Simulation summary

ScYN2 [P2/m, monoclinic] by r2SCAN meta-GGA => hole mass (harmonic mean over directions) 0.364 m_e
IGZO [R3m, rhombohedral] by PET-OMat-S (machine-learned potential) => lowest optical phonon at the zone centre (negative if imaginary) 85.97 cm⁻¹
Au4N3Cl3 [C2, monoclinic], [010] axis strained uniaxially by +1% by DFT (PBEsol) => longest distance from Cl to its first shell of neighbours 2.504 Å
PdCuSn2 [P3m1, trigonal], lattice fixed to that of AuCuSn2 by DFT (PBEsol) => mean distance to the nearest neighbour 2.671 Å, mean distance from the Pd site to its 8 nearest neighbours 2.754 Å
BiAlO3 [Cm, monoclinic] by DFT (PBEsol) => calculated band gap 1.83 eV
alpha-germanium monotelluride, -2.4% (0001) biaxial strain by DFT-LDA (remark: without LO-TO splitting) => highest zone-center phonon 149 cm-1 [expt.: unstrained GeTe (rhombohedral, R3m): highest zone-centre phonon = 123 cm⁻¹ (A1 mode, Raman)]
TiNbCo3Al3 [P-4m2, tetragonal] by DFT (PBEsol) => magnetic moment 0.26 μB/atom
Ga4AsSb3 [P-43m, cubic] by r2SCAN meta-GGA => shear modulus (Hill average) 36.77 GPa, Young's modulus (Hill average) 90.78 GPa, elastic constant C11 91.94 GPa, elastic constant C12 39.41 GPa, elastic constant C44 46.08 GPa
RbKLa2Te4 [C2/m, monoclinic], [001] axis strained uniaxially by +1.5% by MACE-MPA-0 (machine-learned potential) => volume 41.3 Å³/atom
TiSi [Cmmm], +1% uniaxial strain along [100] by DFT (PBE) => longest distance from Ti to its first shell of neighbours 2.818 Å, mean transverse strain -0.441 %
KMgAs [P4/nmm, tetragonal] by HSE06@PBE => calculated band gap 1.78 eV
ScGe2SbTe5 [P3m1, trigonal], applied [11-20]–[0001] shear of +0.75% by DFT (PBE) => calculated smallest direct gap 0.420 eV
monoclinic titanium monoxide, -3% (001) biaxial strain by TPSS => volume 10.3 Å³/atom [expt.: unstrained TiO (C2/m): volume = 10.80 Å³/atom (diffraction)]
Hf2ZrNbO8 [Pmm2, orthorhombic], [001] axis strained uniaxially by -1.2% by DFT (PBEsol) => calculated band gap 0.00 eV
WCr2B3 [Amm2, orthorhombic], -2% (001) biaxial strain by DFT (PBEsol) => volume 8.7 Å³/atom
Sn2SiGe3 [P3m1, trigonal], (0001)-plane biaxial strain: +1.5%, cell clamped out of plane by r2SCAN meta-GGA => energy relative to the unstrained cell 5.136 meV/atom, mean in-plane stress, positive in tension 2.205 GPa